Calculated properties

At the LDA level, wurtzite InSb in P63mc (+2.4% uniaxial strain along [0001]) shows an energy difference ΔE with respect to the unstrained lattice of 4.343 meV per atom and a uniaxial normal stress (compression negative) of 1.953 GPa.

According to r²SCAN, BeAg2SnS4 in No. 121 has an incompressibility of 67 GPa.

At the LDA level, Li3TaSe4 in No. 121 shows a volume per atom of 23.6 Å³/atom.

At the PBEsol+SOC level, Ir12Co2Ni in I4/m shows an electronic density of states near the Fermi level (within about 0.4 eV) of 1.129 states/eV per atom, a largest on-site spin moment of 1.092 Bohr magnetons and a maximum on-site orbital magnetic moment (absolute value) of 0.043 Bohr magnetons.

According to vdW-DF2, CoRuBr6 in No. 12 has an electronic density of states near the Fermi level (within about 0.2 eV) of 0.586 states/eV per atom, a degree of spin polarisation around EF of -74.97 % and a largest on-site spin moment of 1.153 Bohr magnetons.

At the HSE level, SnBrI in Pnma (+1.5% biaxial strain in the (001) plane, other dimensions held) shows a calculated minimum direct band gap of 3.074 eV.

At the r²SCAN level, In3GaBSb5 in R3m (-3% uniaxial strain along [0001], other dimensions held) shows an electronic density of states near the Fermi level (within about 0.2 eV) of 0.077 states/eV per atom, an energy difference ΔE with respect to the unstrained lattice of 9.933 meV per atom and a uniaxial normal stress (compression negative) of -3.467 GPa.

According to r²SCAN, RbInMo2O8 in No. 164 has a volume per atom of 18.8 Å³/atom. In experiments on it, the volume is 18.62 Å³/atom (diffraction).

At the r²SCAN level, K2VCl3F in No. 71 (ferromagnetic (001) sheets with alternating magnetization) shows a largest on-site spin moment of 2.655 Bohr magnetons and a ΔE with respect to the FM-initialized state of 0.20 meV per V atom.

According to GGA-PBEsol, BiNbO4 in No. 36 (ε_[010] = -1%, uniaxial) (remark: doubtful) has a CBM effective mass of 0.75 m_e.

At the r²SCAN level, Al5MoRh4 in No. 123 shows an incompressibility of 206 GPa.

According to GGA-PBEsol, Hg3ZnSe4 in No. 38 (+0.5% equibiaxial strain in (100)) has an energy difference ΔE with respect to the unstrained lattice of 0.300 meV per atom and a mean in-plane stress σ∥ (positive = tensile) of 0.416 GPa.

According to r²SCAN, WSnS4 in No. 59 has an electronic density of states near the Fermi level (within about 0.4 eV) of 0.317 states/eV per atom.

According to GGA-PBEsol, Mn2Al in No. 139 (+1% equibiaxial strain in (110)) has a volume per atom of 11.4 Å³/atom.

According to GGA-PBEsol, Sc5HfMn4 in P4/mmm has an electronic density of states near the Fermi level (within about 0.2 eV) of 1.509 states/eV per atom, a degree of spin polarisation around EF of -61.17 %, a polycrystalline shear modulus in the Voigt-Reuss-Hill approximation of 33.99 GPa, a VRH Young's modulus of 89.45 GPa, a C11 of 116.0 GPa and a C12 of 62.36 GPa.

According to r²SCAN, PtNi3O6 in No. 146 (remark: not the ground state) has a volume per atom of 9.7 Å³/atom.

According to GGA-PBEsol, Co3CuAl3 in No. 160 (+3% strain along the [0001] axis, no transverse cell relaxation) (remark: doubtful) has an electronic density of states near the Fermi level (within about 0.2 eV) of 0.707 states/eV per atom, a degree of spin polarisation around EF of -32.33 %, a largest on-site spin moment of 1.730 Bohr magnetons, an energy difference ΔE with respect to the unstrained lattice of 9.473 meV per atom and a uniaxial normal stress (compression negative) of 7.814 GPa.

At the HSE06+D3(BJ) level, crystalline borazine (BNH2) shows a softest optical mode frequency at q = 0 (negative if unstable) of 42.84 1/cm.

According to r²SCAN, Y3Sc2SiTe5 in No. 12 (-1.6% equibiaxial strain in (010)) has a volume per atom of 28.9 Å³/atom.

According to r²SCAN+D3(BJ), C6H4ClNO in No. 4 (remark: doubtful) has a CBM effective mass of 4.08 m_e.

At the AM05 level, CrPd2 in No. 69 shows a total magnetic moment per atom of 0.00 μ_B/atom.

At the LAK level, InAlAs2 in No. 156 (-2% equibiaxial strain in (11-20)) shows a volume per atom of 25.9 Å³/atom.

At the r²SCAN+rVV10 level, Mo2TiTe6 in No. 12 shows an electronic density of states near the Fermi level (within about 0.2 eV) of 0.340 states/eV per atom.

At the DSH level, SiO2 in No. 182 shows an absorption edge at α = 10 μm⁻¹ of 12.66 eV, a reflectance R at λ = 589 nm of 2.232 %, a n at 589 nm of 1.351, an optical constant k at λ = 589 nm of 0.000, a n at 193 nm of 1.389 and an optical constant k at λ = 193 nm of 0.000. In the lab, SiO2 (amorphous) shows a refractive index of 1.46 (glass).